| formula | symmetry | case | measured | theory | remark | result |
|---|---|---|---|---|---|---|
| Cu3Ga3SiSe8 | P-4, tetragonal | temperature: 300 | - | hybrid DFT (HSE06) | - | κ_L along the highest-κ_L direction (BTE, HSE06, 300 K) 5.88 W/m-K; average lattice thermal conductivity without isotope scattering at 300 K from the Boltzmann transport equation using HSE06 5.24 W/m-K; four-phonon scattering rate normalized to the total rate for heat-carrying phonons at 300 K (BTE at the HSE06 level) 10.0 %; phonon mean free path at which the normalized cumulative κ_L reaches 0.5 (BTE with HSE06, T = 300 K) 164.9 nm; a-axis lattice thermal conductivity at 300 K (BTE, HSE06) 4.86 W/m-K; phononic thermal conductivity κ_ph parallel to the crystallographic b axis at 300 K from the BTE at the HSE06 level 4.86 W/m-K |
| CuHg2BSe4 | I-4 | temperature: 300 | - | hybrid DFT (HSE06) | - | κ_L along the highest-κ_L direction (BTE, HSE06, 300 K) 0.87 W/m-K; average lattice thermal conductivity without isotope scattering at 300 K from the Boltzmann transport equation using HSE06 0.86 W/m-K; four-phonon scattering rate normalized to the total rate for heat-carrying phonons at 300 K (BTE at the HSE06 level) 26.0 %; phonon mean free path at which the normalized cumulative κ_L reaches 0.5 (BTE with HSE06, T = 300 K) 37.8 nm; a-axis lattice thermal conductivity at 300 K (BTE, HSE06) 0.87 W/m-K; phononic thermal conductivity κ_ph parallel to the crystallographic b axis at 300 K from the BTE at the HSE06 level 0.87 W/m-K |
| Sr6ZrO8 | Fm-3m | - | - | hybrid DFT (HSE06) | - | κ_L along the highest-κ_L direction (BTE, HSE06, 300 K) 4.47 W/m-K |
| Ca3SbBO3 | P63/mmc | temperature: 300 | - | hybrid DFT (HSE06) | - | κ_L along the highest-κ_L direction (BTE, HSE06, 300 K) 2.47 W/m-K; average lattice thermal conductivity without isotope scattering at 300 K from the Boltzmann transport equation using HSE06 2.26 W/m-K; four-phonon scattering rate normalized to the total rate for heat-carrying phonons at 300 K (BTE at the HSE06 level) 15.9 %; phonon mean free path at which the normalized cumulative κ_L reaches 0.5 (BTE with HSE06, T = 300 K) 18.0 nm; a-axis lattice thermal conductivity at 300 K (BTE, HSE06) 2.11 W/m-K; phononic thermal conductivity κ_ph parallel to the crystallographic b axis at 300 K from the BTE at the HSE06 level 2.11 W/m-K |
| Zn2TiON2 | Cmc2_1, orthorhombic | temperature: 300 | - | hybrid DFT (HSE06) | - | κ_L along the highest-κ_L direction (BTE, HSE06, 300 K) 34.06 W/m-K; average lattice thermal conductivity without isotope scattering at 300 K from the Boltzmann transport equation using HSE06 29.98 W/m-K; four-phonon scattering rate normalized to the total rate for heat-carrying phonons at 300 K (BTE at the HSE06 level) 5.5 %; phonon mean free path at which the normalized cumulative κ_L reaches 0.5 (BTE with HSE06, T = 300 K) 206.0 nm; a-axis lattice thermal conductivity at 300 K (BTE, HSE06) 34.06 W/m-K; phononic thermal conductivity κ_ph parallel to the crystallographic b axis at 300 K from the BTE at the HSE06 level 21.64 W/m-K |
| Hg3BeTe4 | P-43m, cubic | temperature: 300 | - | hybrid DFT (HSE06) | - | κ_L along the highest-κ_L direction (BTE, HSE06, 300 K) 1.46 W/m-K; average lattice thermal conductivity without isotope scattering at 300 K from the Boltzmann transport equation using HSE06 1.46 W/m-K; four-phonon scattering rate normalized to the total rate for heat-carrying phonons at 300 K (BTE at the HSE06 level) 29.8 %; phonon mean free path at which the normalized cumulative κ_L reaches 0.5 (BTE with HSE06, T = 300 K) 56.7 nm; a-axis lattice thermal conductivity at 300 K (BTE, HSE06) 1.46 W/m-K; phononic thermal conductivity κ_ph parallel to the crystallographic b axis at 300 K from the BTE at the HSE06 level 1.46 W/m-K |
| Ca4CdS5 | R3m, rhombohedral | - | - | hybrid DFT (HSE06) | - | κ_L along the highest-κ_L direction (BTE, HSE06, 300 K) 7.87 W/m-K; HSE06 isotope effect P = κ_pure/κ_nat − 1 on the lattice thermal conductivity at 300 K 1.3 % |
| AlTaO4 | C2/m | temperature: 300 | thermal conductivity = 3.9 W/(m K) (polycrystal, 94.5% dense, 298 K, laser flash with DSC heat capacity) | hybrid DFT (HSE06) | - | κ_L along the highest-κ_L direction (BTE, HSE06, 300 K) 23.11 W/m-K; average lattice thermal conductivity without isotope scattering at 300 K from the Boltzmann transport equation using HSE06 17.63 W/m-K; four-phonon scattering rate normalized to the total rate for heat-carrying phonons at 300 K (BTE at the HSE06 level) 3.1 %; phonon mean free path at which the normalized cumulative κ_L reaches 0.5 (BTE with HSE06, T = 300 K) 102.6 nm; a-axis lattice thermal conductivity at 300 K (BTE, HSE06) 14.63 W/m-K; phononic thermal conductivity κ_ph parallel to the crystallographic b axis at 300 K from the BTE at the HSE06 level 23.11 W/m-K |
| CdSiAsP | I2_12_12_1, orthorhombic | - | - | hybrid DFT (HSE06) | - | κ_L along the highest-κ_L direction (BTE, HSE06, 300 K) 9.84 W/m-K |
| lakargiite (CaZrO3) | - | - | - | hybrid DFT (HSE06) | - | κ_L along the highest-κ_L direction (BTE, HSE06, 300 K) 4.64 W/m-K |
| CaY2Se2S2 | P2/m, monoclinic | temperature: 300 | - | hybrid DFT (HSE06) | - | κ_L along the highest-κ_L direction (BTE, HSE06, 300 K) 6.75 W/m-K; average lattice thermal conductivity without isotope scattering at 300 K from the Boltzmann transport equation using HSE06 5.29 W/m-K; four-phonon scattering rate normalized to the total rate for heat-carrying phonons at 300 K (BTE at the HSE06 level) 6.6 %; phonon mean free path at which the normalized cumulative κ_L reaches 0.5 (BTE with HSE06, T = 300 K) 26.5 nm; a-axis lattice thermal conductivity at 300 K (BTE, HSE06) 5.68 W/m-K; phononic thermal conductivity κ_ph parallel to the crystallographic b axis at 300 K from the BTE at the HSE06 level 6.75 W/m-K |
| chalcopyrite CuAlS2 | I-42d, tetragonal | temperature: 300 | - | hybrid DFT (HSE06) | - | κ_L along the highest-κ_L direction (BTE, HSE06, 300 K) 6.00 W/m-K; average lattice thermal conductivity without isotope scattering at 300 K from the Boltzmann transport equation using HSE06 5.99 W/m-K; four-phonon scattering rate normalized to the total rate for heat-carrying phonons at 300 K (BTE at the HSE06 level) 16.0 %; phonon mean free path at which the normalized cumulative κ_L reaches 0.5 (BTE with HSE06, T = 300 K) 197.4 nm; a-axis lattice thermal conductivity at 300 K (BTE, HSE06) 5.95 W/m-K; phononic thermal conductivity κ_ph parallel to the crystallographic b axis at 300 K from the BTE at the HSE06 level 5.95 W/m-K |
| CsMgScS3 | Cmcm, orthorhombic | temperature: 300 | - | hybrid DFT (HSE06) | - | κ_L along the highest-κ_L direction (BTE, HSE06, 300 K) 3.08 W/m-K; average lattice thermal conductivity without isotope scattering at 300 K from the Boltzmann transport equation using HSE06 2.08 W/m-K; four-phonon scattering rate normalized to the total rate for heat-carrying phonons at 300 K (BTE at the HSE06 level) 16.9 %; phonon mean free path at which the normalized cumulative κ_L reaches 0.5 (BTE with HSE06, T = 300 K) 6.6 nm; a-axis lattice thermal conductivity at 300 K (BTE, HSE06) 3.08 W/m-K; phononic thermal conductivity κ_ph parallel to the crystallographic b axis at 300 K from the BTE at the HSE06 level 0.61 W/m-K |
| Zn2GaO2N | P63mc | temperature: 300 | - | hybrid DFT (HSE06) | - | κ_L along the highest-κ_L direction (BTE, HSE06, 300 K) 58.48 W/m-K; average lattice thermal conductivity without isotope scattering at 300 K from the Boltzmann transport equation using HSE06 57.38 W/m-K; four-phonon scattering rate normalized to the total rate for heat-carrying phonons at 300 K (BTE at the HSE06 level) 8.0 %; phonon mean free path at which the normalized cumulative κ_L reaches 0.5 (BTE with HSE06, T = 300 K) 275.7 nm; a-axis lattice thermal conductivity at 300 K (BTE, HSE06) 58.48 W/m-K; phononic thermal conductivity κ_ph parallel to the crystallographic b axis at 300 K from the BTE at the HSE06 level 58.48 W/m-K |
| Cu2ZnSnTe3Se | Cm, monoclinic | temperature: 300 | - | hybrid DFT (HSE06) | - | κ_L along the highest-κ_L direction (BTE, HSE06, 300 K) 6.78 W/m-K; average lattice thermal conductivity without isotope scattering at 300 K from the Boltzmann transport equation using HSE06 6.49 W/m-K; four-phonon scattering rate normalized to the total rate for heat-carrying phonons at 300 K (BTE at the HSE06 level) 13.6 %; phonon mean free path at which the normalized cumulative κ_L reaches 0.5 (BTE with HSE06, T = 300 K) 121.9 nm; a-axis lattice thermal conductivity at 300 K (BTE, HSE06) 6.73 W/m-K; phononic thermal conductivity κ_ph parallel to the crystallographic b axis at 300 K from the BTE at the HSE06 level 6.78 W/m-K |
| Cd4ZnO5 | Cmc21 | temperature: 300 | - | hybrid DFT (HSE06) | - | κ_L along the highest-κ_L direction (BTE, HSE06, 300 K) 11.19 W/m-K; average lattice thermal conductivity without isotope scattering at 300 K from the Boltzmann transport equation using HSE06 8.39 W/m-K; four-phonon scattering rate normalized to the total rate for heat-carrying phonons at 300 K (BTE at the HSE06 level) 13.3 %; phonon mean free path at which the normalized cumulative κ_L reaches 0.5 (BTE with HSE06, T = 300 K) 37.8 nm; a-axis lattice thermal conductivity at 300 K (BTE, HSE06) 5.52 W/m-K; phononic thermal conductivity κ_ph parallel to the crystallographic b axis at 300 K from the BTE at the HSE06 level 7.77 W/m-K |
| zinc-blende MgSe | - | - | - | hybrid DFT (HSE06) | - | κ_L along the highest-κ_L direction (BTE, HSE06, 300 K) 25.57 W/m-K; HSE06 isotope effect P = κ_pure/κ_nat − 1 on the lattice thermal conductivity at 300 K 10.0 % |
| stannite Cu2ZnSiTe4 | I-42m | temperature: 300 | - | hybrid DFT (HSE06) | - | κ_L along the highest-κ_L direction (BTE, HSE06, 300 K) 7.75 W/m-K; average lattice thermal conductivity without isotope scattering at 300 K from the Boltzmann transport equation using HSE06 7.37 W/m-K; four-phonon scattering rate normalized to the total rate for heat-carrying phonons at 300 K (BTE at the HSE06 level) 15.1 %; phonon mean free path at which the normalized cumulative κ_L reaches 0.5 (BTE with HSE06, T = 300 K) 127.0 nm; a-axis lattice thermal conductivity at 300 K (BTE, HSE06) 7.75 W/m-K; phononic thermal conductivity κ_ph parallel to the crystallographic b axis at 300 K from the BTE at the HSE06 level 7.75 W/m-K |
| La6MoO12 | R-3, rhombohedral | temperature: 300 | - | hybrid DFT (HSE06) | - | κ_L along the highest-κ_L direction (BTE, HSE06, 300 K) 2.69 W/m-K; average lattice thermal conductivity without isotope scattering at 300 K from the Boltzmann transport equation using HSE06 2.39 W/m-K; four-phonon scattering rate normalized to the total rate for heat-carrying phonons at 300 K (BTE at the HSE06 level) 6.0 %; phonon mean free path at which the normalized cumulative κ_L reaches 0.5 (BTE with HSE06, T = 300 K) 24.3 nm; a-axis lattice thermal conductivity at 300 K (BTE, HSE06) 2.24 W/m-K; phononic thermal conductivity κ_ph parallel to the crystallographic b axis at 300 K from the BTE at the HSE06 level 2.24 W/m-K |
| K4SnO4 | P-1, triclinic | - | - | hybrid DFT (HSE06) | - | κ_L along the highest-κ_L direction (BTE, HSE06, 300 K) 1.44 W/m-K |
| MgZnO2 | P3m1, trigonal | temperature: 300 | - | hybrid DFT (HSE06) | - | κ_L along the highest-κ_L direction (BTE, HSE06, 300 K) 55.28 W/m-K; average lattice thermal conductivity without isotope scattering at 300 K from the Boltzmann transport equation using HSE06 54.01 W/m-K; four-phonon scattering rate normalized to the total rate for heat-carrying phonons at 300 K (BTE at the HSE06 level) 5.9 %; phonon mean free path at which the normalized cumulative κ_L reaches 0.5 (BTE with HSE06, T = 300 K) 98.7 nm; a-axis lattice thermal conductivity at 300 K (BTE, HSE06) 55.28 W/m-K; phononic thermal conductivity κ_ph parallel to the crystallographic b axis at 300 K from the BTE at the HSE06 level 55.28 W/m-K |
| CaZn2As2 | P-3m1, trigonal | - | - | hybrid DFT (HSE06) | - | κ_L along the highest-κ_L direction (BTE, HSE06, 300 K) 4.89 W/m-K |
| YS2 | P2_1/c, monoclinic | temperature: 300 | - | hybrid DFT (HSE06) | - | κ_L along the highest-κ_L direction (BTE, HSE06, 300 K) 3.01 W/m-K; average lattice thermal conductivity without isotope scattering at 300 K from the Boltzmann transport equation using HSE06 2.84 W/m-K; four-phonon scattering rate normalized to the total rate for heat-carrying phonons at 300 K (BTE at the HSE06 level) 6.5 %; phonon mean free path at which the normalized cumulative κ_L reaches 0.5 (BTE with HSE06, T = 300 K) 12.3 nm; a-axis lattice thermal conductivity at 300 K (BTE, HSE06) 2.72 W/m-K; phononic thermal conductivity κ_ph parallel to the crystallographic b axis at 300 K from the BTE at the HSE06 level 3.01 W/m-K |
| B6As | R-3m | temperature: 300 | thermal conductivity = 1.2 W/(cm K) (single crystal, 298 K) | hybrid DFT (HSE06) | - | κ_L along the highest-κ_L direction (BTE, HSE06, 300 K) 163.17 W/m-K; average lattice thermal conductivity without isotope scattering at 300 K from the Boltzmann transport equation using HSE06 165.58 W/m-K; four-phonon scattering rate normalized to the total rate for heat-carrying phonons at 300 K (BTE at the HSE06 level) 1.3 %; phonon mean free path at which the normalized cumulative κ_L reaches 0.5 (BTE with HSE06, T = 300 K) 631.2 nm; a-axis lattice thermal conductivity at 300 K (BTE, HSE06) 163.17 W/m-K; phononic thermal conductivity κ_ph parallel to the crystallographic b axis at 300 K from the BTE at the HSE06 level 163.17 W/m-K |
| Ti3O3N2 | Cmcm | - | - | hybrid DFT (HSE06) | - | κ_L along the highest-κ_L direction (BTE, HSE06, 300 K) 11.08 W/m-K |
| Ca4MnO5 | C2/m, monoclinic | temperature: 300 | - | hybrid DFT (HSE06) | without scattering by spins | κ_L along the highest-κ_L direction (BTE, HSE06, 300 K) 5.62 W/m-K; average lattice thermal conductivity without isotope scattering at 300 K from the Boltzmann transport equation using HSE06 4.59 W/m-K; a-axis lattice thermal conductivity at 300 K (BTE, HSE06) 4.30 W/m-K; phononic thermal conductivity κ_ph parallel to the crystallographic b axis at 300 K from the BTE at the HSE06 level 5.62 W/m-K; lattice thermal conductivity along the c axis at 300 K (BTE, HSE06) 4.03 W/m-K |
| ScB3O6 | Ibam, orthorhombic | temperature: 300 | - | hybrid DFT (HSE06) | - | κ_L along the highest-κ_L direction (BTE, HSE06, 300 K) 9.38 W/m-K; average lattice thermal conductivity without isotope scattering at 300 K from the Boltzmann transport equation using HSE06 6.60 W/m-K; four-phonon scattering rate normalized to the total rate for heat-carrying phonons at 300 K (BTE at the HSE06 level) 9.3 %; phonon mean free path at which the normalized cumulative κ_L reaches 0.5 (BTE with HSE06, T = 300 K) 12.1 nm; a-axis lattice thermal conductivity at 300 K (BTE, HSE06) 4.89 W/m-K; phononic thermal conductivity κ_ph parallel to the crystallographic b axis at 300 K from the BTE at the HSE06 level 5.05 W/m-K |
| Zn2Ga2O5 | R3m | temperature: 300 | - | hybrid DFT (HSE06) | - | κ_L along the highest-κ_L direction (BTE, HSE06, 300 K) 10.00 W/m-K; average lattice thermal conductivity without isotope scattering at 300 K from the Boltzmann transport equation using HSE06 9.70 W/m-K; four-phonon scattering rate normalized to the total rate for heat-carrying phonons at 300 K (BTE at the HSE06 level) 7.4 %; phonon mean free path at which the normalized cumulative κ_L reaches 0.5 (BTE with HSE06, T = 300 K) 20.7 nm; a-axis lattice thermal conductivity at 300 K (BTE, HSE06) 10.00 W/m-K; phononic thermal conductivity κ_ph parallel to the crystallographic b axis at 300 K from the BTE at the HSE06 level 10.00 W/m-K |
| Mg2CdTe3 | Cc, monoclinic | - | - | hybrid DFT (HSE06) | - | κ_L along the highest-κ_L direction (BTE, HSE06, 300 K) 5.80 W/m-K |
| zinc-blende GeSi | F-43m, cubic | - | - | hybrid DFT (HSE06) | - | κ_L along the highest-κ_L direction (BTE, HSE06, 300 K) 136.17 W/m-K |
| AgAlSnS4 | I-4, tetragonal | temperature: 300 | - | hybrid DFT (HSE06) | - | κ_L along the highest-κ_L direction (BTE, HSE06, 300 K) 2.47 W/m-K; average lattice thermal conductivity without isotope scattering at 300 K from the Boltzmann transport equation using HSE06 2.48 W/m-K; four-phonon scattering rate normalized to the total rate for heat-carrying phonons at 300 K (BTE at the HSE06 level) 18.0 %; phonon mean free path at which the normalized cumulative κ_L reaches 0.5 (BTE with HSE06, T = 300 K) 71.1 nm; a-axis lattice thermal conductivity at 300 K (BTE, HSE06) 2.47 W/m-K; phononic thermal conductivity κ_ph parallel to the crystallographic b axis at 300 K from the BTE at the HSE06 level 2.47 W/m-K |
| Ag3Hg2In3Te8 | P-4, tetragonal | temperature: 300 | - | hybrid DFT (HSE06) | - | κ_L along the highest-κ_L direction (BTE, HSE06, 300 K) 1.37 W/m-K; average lattice thermal conductivity without isotope scattering at 300 K from the Boltzmann transport equation using HSE06 1.34 W/m-K; four-phonon scattering rate normalized to the total rate for heat-carrying phonons at 300 K (BTE at the HSE06 level) 27.8 %; phonon mean free path at which the normalized cumulative κ_L reaches 0.5 (BTE with HSE06, T = 300 K) 139.3 nm; a-axis lattice thermal conductivity at 300 K (BTE, HSE06) 1.37 W/m-K; phononic thermal conductivity κ_ph parallel to the crystallographic b axis at 300 K from the BTE at the HSE06 level 1.37 W/m-K |